Formula & Symmetry & observed & Functional & Theoretical band gap [eV] \\
\hline
Cu$_{7}$Pd$_{6}$ & I4/mmm & - & r2SCAN & 0.00 \\
SnAlCuS$_{4}$ & Imma & - & HSE06 & 1.46 \\
WS$_{2}$ (tungsten disulfide) & P6$_{3}$/mmc & band gap = 1.35 eV (2H) & DD-RSH-CAM with spin-orbit coupling & 1.25 \\
InMgCuTe$_{3}$ & C222$_{1}$ & - & DD-r2SCANH with spin-orbit coupling & 1.36 \\
IrY$_{2}$Ge & Amm2 & - & r2SCAN & 0.00 \\
PbCa$_{3}$Se$_{4}$ & Pmmm & - & DD-r2SCANH with spin-orbit coupling & 2.24 \\
PdMg$_{4}$Y & Pmma & - & r2SCAN & 0.00 \\
Hg3BeTe4 & P-43m & - & QSGW & 1.18 \\